Computed values

[HSE06+D3(BJ)] cubic Ag₂O: calculated smallest valence-to-conduction band gap at the same k-point = 1.120 eV [expt.: band gap 1.2 eV (300 K)]
[rev-vdW-DF2] orthorhombic GeS, +1% biaxial strain in the (100) plane: calculated smallest valence-to-conduction band gap at the same k-point = 1.354 eV [expt.: unstrained GeS (Pnma): smallest direct gap 1.6 eV (single crystal, room-temperature absorption)]
[HSE06@PBE] smithsonite (ZnCO3) (space group R-3c), +2.25% biaxial strain in the (0001) plane: calculated smallest valence-to-conduction band gap at the same k-point = 6.599 eV
[PBE0] ordered Sn₀.₃₇₅Si₀.₆₂₅ (space group #38) (remark: doubtful: the step to a band edge, which was taken from another method's bands, may not hold here): calculated smallest valence-to-conduction band gap at the same k-point = 0.771 eV
[r²SCAN] potassium lanthanum lutetium sulfide (K₂LaLuS₄) (space group #12): calculated smallest valence-to-conduction band gap at the same k-point = 2.938 eV
[GW (G0W0@PBE)] tetragonal GeO₂, -1% biaxial strain in the (001) plane: calculated smallest valence-to-conduction band gap at the same k-point = 3.225 eV [expt.: unstrained GeO2 (rutile, P42/mnm): optical gap 5.35 eV (direct-allowed transition)]
[HSE06@PBE] GeSi₂O₆ (space group #5), +3% shear strain between [100] and [010]: calculated smallest valence-to-conduction band gap at the same k-point = 6.640 eV
[GGA-PBE] wurtzite BeO (space group P63mc), -3% uniaxial strain along [0001]: calculated smallest valence-to-conduction band gap at the same k-point = 7.722 eV [expt.: unstrained BeO (P63mc): band gap 10.6 eV]
[PBE0@PBE] CaHCl (space group P63/mmc): calculated smallest valence-to-conduction band gap at the same k-point = 5.810 eV
[GGA-PBE] Ge2N2O (space group Cmc21): calculated smallest valence-to-conduction band gap at the same k-point = 2.696 eV
[HSE] lead titanium tin oxide (Pb₂TiSnO₆) (space group #25), -1.5% biaxial strain in the (001) plane: calculated smallest valence-to-conduction band gap at the same k-point = 3.370 eV
[HSE06@PBE] aragonite-type PbCO₃: calculated smallest valence-to-conduction band gap at the same k-point = 4.852 eV [expt.: band gap 4.4 eV]
[HSE06+D3(BJ)] ordered Ga₀.₂Al₀.₈P₀.₈As₀.₂ (space group #160), at 8 GPa: calculated smallest valence-to-conduction band gap at the same k-point = 3.079 eV
[RPBE] rubidium gold sulfide (RbAu₃S₂) (space group #12), -2.25% uniaxial strain along [010], other dimensions held: calculated smallest valence-to-conduction band gap at the same k-point = 1.667 eV
[r²SCAN] potassium silver chromium oxide (K₃AgCr₂O₈) (space group #164): calculated smallest valence-to-conduction band gap at the same k-point = 2.428 eV
[HSE06@PBE] LiF (space group I4/mmm): calculated smallest valence-to-conduction band gap at the same k-point = 9.802 eV [expt.: LiF (Fm-3m): band gap 13.6 eV (direct)]
[PBEsol0] wurtzite ZnS: calculated smallest valence-to-conduction band gap at the same k-point = 3.778 eV [expt.: band gap 3.91 eV (2H, 2 K, gap at Gamma)]
[GGA-PBEsol] WSSe, sheet: calculated smallest valence-to-conduction band gap at the same k-point = 1.831 eV
[HSE06@PBE] δ-GaSe: calculated smallest valence-to-conduction band gap at the same k-point = 1.690 eV [expt.: GaSe (P63mc): band gap 3.0 eV (film, 2 layers, 77 K, scanning tunnelling spectroscopy)]
[r²SCAN] beta-Si₃N₄, at 7.5 GPa: calculated smallest valence-to-conduction band gap at the same k-point = 5.305 eV [expt.: Si3N4 (c (cubic), Fd-3m) at ambient pressure: band gap 4.8 eV]
[HSE06@PBE] Ba2HfPbO6 (space group P4/mmm): calculated smallest valence-to-conduction band gap at the same k-point = 1.848 eV
[GGA-PBE] Na₂SeO₄ (space group #70), +1.6% uniaxial strain along [001]: calculated smallest valence-to-conduction band gap at the same k-point = 3.444 eV
[GW (G0W0@PBE)] Al2PAs (space group P-4m2): calculated smallest valence-to-conduction band gap at the same k-point = 2.094 eV
[GW (G0W0@PBE)] InAlPAs (space group Pmm2): calculated smallest valence-to-conduction band gap at the same k-point = 1.401 eV
[PBE0@PBE] MgGa₂GeN₄ (space group #82), +1.5% biaxial strain in the (110) plane: calculated smallest valence-to-conduction band gap at the same k-point = 3.612 eV
[optB86b-vdW] zinc-blende Si₀.₅Ge₀.₅: calculated smallest valence-to-conduction band gap at the same k-point = 1.666 eV
[HSE06@PBE] ordered W₀.₅Mo₀.₅S₀.₅Se₁.₅ (space group #156), -3% biaxial strain in the (0001) plane: calculated smallest valence-to-conduction band gap at the same k-point = 2.104 eV
[rev-vdW-DF2] indium sulfide (InS) (space group #12): calculated smallest valence-to-conduction band gap at the same k-point = 1.348 eV [expt.: InS (orthorhombic, Pnnm): smallest direct gap 2.58 eV (single crystal, 10 K, optical absorption)]
[HSE] ScAlN2 (space group P3m1), at 6 GPa: calculated smallest valence-to-conduction band gap at the same k-point = 4.537 eV
[HSE] ordered Si₀.₁₂₅Ge₀.₈₇₅ (space group #156): calculated smallest valence-to-conduction band gap at the same k-point = 0.619 eV
[HSE06@PBE] Li₆Cl₅I (space group #65): calculated smallest valence-to-conduction band gap at the same k-point = 6.710 eV
[PBE+D3] BiSbSe₂Te (space group #160), +2.4% biaxial strain in the (0001) plane, other dimensions held: calculated smallest valence-to-conduction band gap at the same k-point = 0.356 eV [expt.: unstrained BiSbSe2Te (tetradymite solid solution, R-3m): band gap 0.3 eV (77 K, scanning tunneling spectroscopy)]